Compound  Space group  System  Theory  Remark  Result  measured
orthorhombic ZrMoSi  Pnma  -  r2SCAN meta-GGA  -  net magnetization 0.00 μB/atom  -
rhombohedral Tl2Sb4Te  R-3m  -  r2SCAN+rVV10  -  atomic volume 32.2 Å³/atom  -
monoclinic MgCr(CO3)2  P2_1/c  -  r2SCAN+U+rVV10  -  enthalpy of formation -1.98 eV per atom  -
orthorhombic vanadium trioxide  Pbcn  -  r2SCAN+U  the magnetic order is undecided  maximum local moment m_max 1.55 Bohr magnetons; saturation magnetization 0.95 T; energy advantage of parallel spin alignment over the best alternative arrangement -0.1 meV per magnetic atom  V2O3 (phase not stated): ordered moment 1.2 μB (for V, antiferromagnetic insulating phase)
orthorhombic V3CoNi2Si3  Pnma  (110)-oriented surface  r2SCAN meta-GGA  -  E_surf 2.51 J/m²  -
cubic Cr3Ga  Pm-3n  -  r2SCAN meta-GGA  -  volumetric mass density 6.54 g/cm³; cohesive energy (E_coh) 3.33 eV per atom; DOS at the Fermi level 0.41 per eV per atom  -
Zr(CN2)2  P4/nbm  -  r2SCAN+rVV10  -  net magnetization 0.00 μB/atom  -
Ti7Nb2Mn12AlSn2  P-3m1  -  r2SCAN meta-GGA  -  volumetric mass density 6.36 g/cm³; cohesive energy (E_coh) 4.06 eV per atom; DOS at the Fermi level 0.641 per eV per atom  -
triclinic Au2RuMoO6  P-1  -  r2SCAN meta-GGA  -  enthalpy of formation -1.14 eV per atom  -
orthorhombic LaMgGaTe4  Ama2  -  r2SCAN+rVV10  -  net magnetization 0.00 μB/atom  -
Ni2B  Fm-3m  -  r2SCAN meta-GGA  -  atomic volume 9.3 Å³/atom  Ni2B (I4/mcm): volume 8.82 Å³/atom (diffraction)
orthorhombic Cu3ScO3  P222_1  -  r2SCAN meta-GGA  -  enthalpy of formation -1.63 eV per atom  -